Calculated properties

KAlF4 in Cm, no spin | r²SCAN | volume: 13.8 Å^3/atom; vs measured: KAlF4 (P4/mbm): volume 13.06 Å³/atom (diffraction)
In2O2(CN2) in P-3m1 | r²SCAN | hole effective mass in the heaviest direction: 3.38 m_0 | energy separation to the next band at the valence band maximum: 0.98 eV | minimum direct CB1–CB2 splitting near the CBM: 2.25 eV | minimum energy spacing between the highest and second-highest valence bands near the band edge: 0.07 eV
PrPdIn in P-62m | r2SCAN+rVV10 | maximum directional plasma frequency ω_p,max: 4.32 eV | plasma frequency anisotropy (ω_p,max − ω_p,min): 1.33 eV
LaFe3O6 in C2/m, transition: Néel | r2SCAN+U fit to orders, mean field | T_N^MF (total-energy mapping): 71 K
HfNbMo4 in P4/mmm | r²SCAN | r2SCAN resistivity of a square wire of width 8 nm at 300 K: 14.6 μΩ-cm
BaPd2SbAs in I4mm | r2SCAN+rVV10 | magnetic moment per atom: 0.00 Bohr magnetons per atom
RbSn2Br5 in I4/mcm | r²SCAN | clamped-ion permittivity ε_∞ computed with the r2SCAN functional: 4.65
BiNbO4 in P2/c | r²SCAN | hole effective mass in the heaviest direction: 2.29 m_0 | energy separation to the next band at the valence band maximum: 0.86 eV | minimum energy separation to the next conduction band for states near the CBM: 0.42 eV | minimum energy spacing between the highest and second-highest valence bands near the band edge: 0.66 eV
ordered Mg0.6Zn0.4O in I4/mmm | r²SCAN | magnetic moment per atom: 0.00 Bohr magnetons per atom
anti-Th3P4-type La4Sb3 | PBEsol, at 300 K with vibrations | V(300 K) from PBEsol including phonons: 31.59 Å^3/atom; vs measured: volume 31.89 Å³/atom (diffraction)
Pd2AuH2 in Imm2 | r²SCAN | magnetic moment per atom: 0.00 Bohr magnetons per atom
CsGaOBr2 in P-4 | r²SCAN | formation enthalpy: -1.71 eV per atom
Na3SrB5O10 in P-1 | r2SCAN, of the electrons alone, at long wavelengths | linear birefringence: 0.045 | refractive index (RI): 1.562
NaHF2 in R-3m | r2SCAN+rVV10 | ρ_calc: 2.26 g/cm3 | decomposition energy (negative if stable): -28 meV/atom | cohesive energy: 3.72 eV per atom; vs measured: density 2.14 g/cm³
Pd3CdTlPb in P-6m2 | r²SCAN | magnetic moment per atom: 0.00 Bohr magnetons per atom
SiO2 in I-42d | r²SCAN | average lattice thermal conductivity κ_L at 300 K without isotope scattering (Boltzmann transport equation, r2SCAN): 11.01 W/(m·K) | four-phonon scattering rate of heat-carrying phonons normalized to their total rate at 300 K (Boltzmann equation, r2SCAN functional): 32 %